PBE+D2 run on hexagonal Na3Sb finished: volume = 27.2 Å³/atom; vs lab value: volume 29.48 Å³/atom (diffraction)
SevenNet-0 (machine-learned potential) run on ordered Sn0.5Ge2.5Pb2 in I-4m2 finished: volume = 33.1 Å³/atom